Computed values

| formula | space group | case | theory | remark | result | observed |
|---|---|---|---|---|---|---|
| La₃Pt₂NiIn₃ | P31m, No. 157 | neutral nickel-on-platinum antisite (Ni_Pt), 27 atoms per supercell, pure elements as reference | DFT-r2SCAN | - | formation energy 1.96 eV | - |
| In2S3 | Fddd | (010) surface, 8.0 Å film | PET-OMAD-S (machine-learned potential) | - | surface energy 0.32 J/m2 | - |
| Ni3Au3Te8 | R-3m | Bi substituting for Au (6-fold site), 1 in 6 | DFT-r2SCAN | - | lattice parameter a 7.842 Å; lattice constant c 20.29 Å; ⟨dNN⟩ (dopant site, 6-fold coordination) 3.086 Å; relative change in volume per atom 2.607 % | - |
| VTaC2 | - | (100) film, about 13 Å thick | DFT-r2SCAN | - | electronic DOS in a window of about ±0.2 eV centered on the Fermi energy 0.415 states/eV per atom | - |
| In2Ga2S3Se3 | C2 | (100) surface, 4.8 Å film | DFT-PBEsol | - | valence band maximum below the vacuum level 5.92 eV | - |
| Ti3In | Pm-3m | (111) surface, 9.5 Å film | HSE03 | - | computed band gap 0.00 eV | - |
| Na2AuCoO4 | Amm2 | (010) surface, 7.2 Å film | DFT-r2SCAN | not the ground state | valence band maximum below the vacuum level 4.27 eV | - |
| Fe3Co4Pt | I4/mmm | neutral Co-on-Fe antisite (14-fold site), 32-atom cell | HSEsol | - | electronic DOS in a window of about ±0.4 eV centered on the Fermi energy 0.376 states/eV per atom; spin polarization near the Fermi level -41.77 %; total spin magnetic moment of the cell 67.72 Bohr magnetons; maximum local spin moment 3.413 Bohr magnetons | - |
| SiGeS₄ | I4₁/a, No. 88 | - | DFT (LDA) | - | directionally averaged hole effective mass (harmonic mean) 0.916 m₀ | - |
| delafossite CuAlO₂ | R3̄m, No. 166 | tantalum substituting for copper (Ta_Cu), Ta doping level: 25% | DFT-r2SCAN | - | lattice parameter a 2.838 Å; lattice constant c 17.75 Å; ⟨dNN⟩ (dopant site, 2-fold coordination) 1.960 Å; relative change in volume per atom 4.207 % | - |
| Na₂LiRhH₆ | Fm3̄m, No. 225 | - | DFT-r2SCAN | - | formation enthalpy -0.43 eV per atom | - |
| Cd₆ZnS₂Se₅ | R3m, No. 160 | - | PBE0 | - | computed largest spacing between adjacent energy levels near the Fermi level 2.242 eV; computed HOMO-LUMO gap 2.242 eV | - |
| Sr₃OsO₆ | P1̄, No. 2 | neutral strontium vacancy (V_Sr) (5-fold site), 30 atoms per supercell, pure elements as reference | DFT-PBEsol | doubtful: the cell, or its vacuum, may be too small for this result | formation energy 4.23 eV | - |
| Ca₂CdAs₂ | Cmc2₁, No. 36 | - | HSEsol | - | computed band gap 1.51 eV | band gap 1.0 eV (UV/vis absorption) |
| Cs₂PtCl₂Br₂ | Pmm2, No. 25 | selenium substituting for bromine (Se_Br), 1 of 8 replaced | DFT-HSE06 | - | lattice parameter a 4.831 Å; b lattice parameter 7.734 Å; lattice constant c 7.737 Å; mean distance between the dopant and the closest atom 2.337 Å; relative change in volume per atom 0.506 % | - |
| V₄SnC₂Se | P6̄m2, No. 187 | phosphorus substituting for carbon (P_C), 1 of 8 replaced | vdW-DF-C09 | - | electronic DOS in a window of about ±0.4 eV centered on the Fermi energy 0.736 states/eV per atom | - |
| Au3AgSn3 | R-3 | - | DFT-PBEsol | - | electronic DOS in a window of about ±0.4 eV centered on the Fermi energy 0.347 states/eV per atom; G_VRH 10.74 GPa; VRH-averaged elastic modulus E 30.57 GPa; C11 100.4 GPa; C12 71.62 GPa; C13 39.09 GPa | - |
| MgIrCuAl | F4̄3m, No. 216 | - | SCAN | doubtful | electronic DOS in a window of about ±0.4 eV centered on the Fermi energy 0.355 states/eV per atom | - |
| hollandite-type KCr₄O₈ | - | neutral oxygen vacancy (V_O) (site 1 of 2), 26 atoms per supercell, pure elements as reference | DFT-r2SCAN | - | formation energy 3.81 eV | - |
| CoPt₃(100) slab | I4/mmm, No. 139 | t_film = 5.7 Å | DFT-HSE06 | - | computed band gap 0.00 eV | - |
| Hf₂FeIr₂CuGa₂ | P4̄m2, No. 115 | - | rVV10 | doubtful: it includes the strain energy of another functional's geometry | formation enthalpy -0.49 eV per atom | - |
| CoSn₂ | I4/mcm, No. 140 | platinum substituting for cobalt (Pt_Co), 1 of 8 replaced | DFT-HSE06 | - | electronic DOS in a window of about ±0.4 eV centered on the Fermi energy 0.326 states/eV per atom | - |
| La2PdZn | P21/m | - | DFT-PBEsol | - | formation enthalpy -0.50 eV per atom | - |
| Li₃MgAl₄ | P4̄m2, No. 115 | neutral magnesium-on-aluminum antisite (Mg_Al) (next to 4 Al and 8 Li), 32 atoms per supercell, pure elements as reference | DFT (LDA) | doubtful: it includes the strain energy of another functional's geometry | formation energy 0.03 eV | - |
| Mo₂V₂S₅Se₃ | Pm, No. 6 | - | DFT (LDA) | - | electronic DOS in a window of about ±0.4 eV centered on the Fermi energy 0.547 states/eV per atom | - |
| Hf5In | P-62m | (10-10) surface, 14.1 Å film | DFT-PBEsol | - | WF 3.34 eV | - |
| Mo₃Cu₄Al₄ | Cm, No. 8 | cobalt substituting for copper (Co_Cu) (site 4 of 4), 1 of 12 replaced | r2SCAN+rVV10 | - | substitution energy E_sub 0.09 eV | - |
| Ta₄SnC₂P | - | thin film exposing the (112̄0) face, thickness ≈ 8 Å, indices referred to the ordered cell, Si substituted for the outermost Sn | HSE03 | - | computed band gap 0.00 eV | - |
| Ca₃Au₈Sn₃ | P1̄, No. 2 | neutral gold-on-tin antisite (Au_Sn) (8-fold site), 28 atoms per supercell, pure elements as reference | DFT-HSE06 | doubtful: it includes the strain energy of another functional's geometry | formation energy 0.27 eV | - |
| Cu₄As(101) slab | I4/m, No. 87 | t_film = 9.3 Å | rev-vdW-DF2 | doubtful: it includes the strain energy of another functional's geometry | surface energy 1.23 J/m2 | - |
| ZrCoZnIn | F-43m | neutral Zn-on-Zr antisite, 32-atom cell, from the pure elements | DFT-r2SCAN | - | formation energy 1.21 eV | - |
| Ba2LaTi2O7 | I4/mmm | - | MGGAC | - | electronic DOS in a window of about ±0.4 eV centered on the Fermi energy 0.301 states/eV per atom | - |